When ZrTiO₄ (P2₁) (+3.38% [010]/[001] shear strain) is calculated with DFT (LDA), the calculated minimum vertical band gap is 2.633 eV. As measured, unstrained ZrTiO4 (alloy, Pbcn) has a band gap of 3.65 eV (diffuse reflectance at room temperature).

When K₃NaAu₂Sb₂ (Pm) is calculated with DFT (r2SCAN), the formation energy from the elements is -0.59 eV atom⁻¹.

When CO₂ (P4₂/mnm) (external pressure of 2 GPa) is calculated with DFT (r2SCAN), the electron effective mass is 0.70 mₑ.

When SiSSe (P2₁/c) (uniaxial strain ∥ [001]: +1%) is calculated with rev-vdW-DF2, the electron effective mass is 0.77 mₑ.